Computed values

indium gallium aluminum phosphide (InGaAlP3) in #8 was studied in PET-MAD-S 1.6 (machine-learned potential), where its bulk modulus equals 74 GPa. indium orthotantalate (InTaO4) in #65 was studied in MACE-MPA-0 (machine-learned potential), where its V/N equals 13 Å3/atom. In the lab, InTaO4 (P2/c) shows a volume of 11.98 Å³/atom (diffraction). Within rSCAN, fluorite PrO2 in #225 (under 4 GPa) is found to have an electronic density of states near the Fermi level (within about 0.2 eV) of 1.505 states/eV per atom, an average band velocity magnitude at EF of 0.937 10⁵ m/s, a spin polarisation in the vicinity of the Fermi level of 100 % and a maximum local spin moment of 1.251 μB. Experimentally, PrO2 (Fm-3m) at ambient pressure has an ordered moment of 0.6 μB (for Pr, low temperature, approximate value). ordered In1.5Al0.5BN3 in #8 (under 2.5 GPa) was studied in r2SCAN, where its length of lattice vector a equals 12.02 Å, its lattice parameter b equals 3.138 Å, its lattice constant c equals 7.215 Å, its mass density equals 6.011 g/cc and its mean nearest-neighbor separation equals 1.735 Å. hcp copper ((0001) biaxial strain, ε = +2%) was studied in PBE (remark: doubtful), where its E(ε) − E(0) equals 7.948 meV atom⁻¹. zinc-blende CdSe in F-43m (-0.75% biaxial strain in the (111) plane) was studied in PET-OMat-S (machine-learned potential), where its E(ε) − E(0) equals 0.803 meV atom⁻¹ and its avg. in-plane stress (+ = tension) equals -0.590 GPa. europium chromium molybdenum silicide (Eu2Cr2MoSi4) in #14 was studied in PBE+U, where its length of lattice vector a equals 7.036 Å, its lattice parameter b equals 6.860 Å, its lattice constant c equals 6.875 Å and its conventional unit cell angle β equals 109.2 deg. Bi1 I2 Sb1 Se2 in #31 was studied in PET-OMat-S+D3(BJ) (machine-learned potential) (remark: without LO-TO splitting), where its maximum zone-center phonon frequency (no LO-TO splitting) equals 205 cm⁻¹. Within r2SCAN, pentafluorophosphorane (PF5) in #194 (remark: doubtful) is found to have a reciprocal of the direction-averaged inverse hole effective mass of 8.135 mₑ. silicon(IV) oxide (SiO2) in #15 ([001] axis strained uniaxially by +3%) was studied in non-SCC DFTB (tight binding), where its V/N equals 14 Å3/atom. In the lab, unstrained SiO2 (C2/c) shows a volume of 17.22 Å³/atom (diffraction). Within r2SCAN+D3(BJ)-ATM, Bi1 In3 Se1 Te5 in #8 is found to have a calculated min. direct gap of 0.526 eV. Within PBEsol, hafnium tungsten carbide (Hf4WC5) in #166 ([0001] axis strained uniaxially by +0.8%) is found to have a length of lattice vector a of 3.206 Å, a lattice constant c of 39.73 Å, a mass density of 13.49 g/cc, a mean nearest-neighbor separation of 2.261 Å, a smallest first-neighbour distance of carbon of 2.211 Å and a longest C bond length in the first coordination shell of 2.304 Å. AgCd2CCl in P4/mmm (+1.5% shear strain between [100] and [001]) was studied in B3LYP, where its calculated band gap Eg equals 1.9 eV. Within PET-OMat-S (machine-learned potential), A15 Ta3Au ((001) biaxial strain, ε = +1.5%) is found to have an E(ε) − E(0) of 8.553 meV atom⁻¹ and an avg. in-plane stress (+ = tension) of 4.939 GPa. Within r2SCAN, titanium ruthenium telluride (TiRuTe) in #216 ((111) biaxial strain, ε = +4.5%) is found to have a reciprocal of the direction-averaged inverse hole effective mass of 0.550 mₑ, an E(ε) − E(0) of 49.91 meV atom⁻¹ and an avg. in-plane stress (+ = tension) of 8.951 GPa. Within MACE-MPA-0 (machine-learned potential), boron nitride (BN) in #225 is found to have a bulk modulus of 323 GPa. As measured, BN (4-coordinate) has a bulk modulus of 369 GPa. Within PBEsol, ordered Hf0.5Zr0.5RuO4 in #21 (remark: not the ground state) is found to have a V/N of 13 Å3/atom. chromium iron cobalt oxide (Cr2FeCoO6) in #146 ((11-20) biaxial strain, ε = +1%) was studied in PBEsol, where its length of lattice vector a equals 4.923 Å, its lattice constant c equals 13.59 Å, its mass density equals 5.552 g/cc, its mean nearest-neighbor separation equals 1.917 Å, its smallest first-neighbour distance of cobalt equals 1.945 Å and its longest Co bond length in the first coordination shell equals 2.017 Å. gallium aluminum antimonide (Ga6AlSb7) in #44 (under 1.5 GPa) was studied in LDA (remark: doubtful), where its CBM effective mass equals 0.03 mₑ. ordered Hf0.25Zr0.5Ti0.25Se2 in #121 was studied in r2SCAN, where its calculated band gap Eg equals 0.6 eV. Bi1 La1 O6 Sc1 Ti1 in #6 (under 4 GPa) was studied in PBEsol, where its length of lattice vector a equals 5.110 Å, its lattice parameter b equals 3.470 Å, its lattice constant c equals 7.663 Å, its mass density equals 6.559 g/cc, its mean nearest-neighbor separation equals 1.989 Å and its smallest first-neighbour distance of oxygen equals 1.795 Å. indium scandium oxide (In3ScO6) in #146 ((0001) biaxial strain, ε = -1.5%) was studied in PBEsol, where its V/N equals 12 Å3/atom. Within GW (G0W0@PBE), 1T-HfS2 in P-3m1 is found to have a calculated band gap Eg of 1.9 eV. Experimentally, it has a band gap of 1.96 eV (indirect). Within PBE0@PBE, zinc bismuth niobium nitride (Zn2BiNbN4) in #6 ((010) biaxial strain, ε = +1.5%) is found to have a calculated band gap Eg of 2.3 eV. CeAuSn in P63mc (-1% uniaxial strain along [0001]) was studied in PBEsol, where its length of lattice vector a equals 4.745 Å, its lattice constant c equals 7.329 Å, its mass density equals 10.59 g/cc, its mean nearest-neighbor separation equals 2.895 Å, its smallest first-neighbour distance of cerium equals 3.059 Å and its longest Ce bond length in the first coordination shell equals 3.664 Å. As measured, unstrained CeAuSn (P63mc) has a = 4.727, c = 7.716 Å (diffraction). Within GLLB-SC, tungstia (WO3) in #129 (shear strain of +3% between the [001] and [110] directions) (remark: doubtful) is found to have a CBM effective mass of 0.37 mₑ. In experiments on unstrained WO3 (P21/c), the electron mass is 0.9 m_e (298 K, approximate value). Within PBEsol, a freestanding sheet of Pt1 S4 Se2 Sn2 (in-plane εxx = εyy = +1.6%) is found to have a calculated band gap Eg of 1.5 eV. Ga6N2As3Sb in P3m1 was studied in PBEsol+D3, where its V/N equals 20 Å3/atom. Within PBEsol, gold zinc hydride (AuZnH2) in #123 is found to have an electronic density of states near the Fermi level (within about 0.2 eV) of 0.145 states/eV per atom. Within PBEsol, Ag2PbP2O7 in P-1 (-3% uniaxial strain along [100]) is found to have a CBM effective mass of 1.31 mₑ. barium chromium gallium oxide (Ba2CrGaO5) in #74 was studied in PBE+U, where its ΔHf equals -2.7 eV atom⁻¹. tantalum chromium carbide (TaCrC2) in #156 (in the TaCrN2 lattice) was studied in PBE, where its mean nearest-neighbor separation equals 1.945 Å and its mean distance d_avg of the 4 nearest atoms from the C site equals 1.979 Å.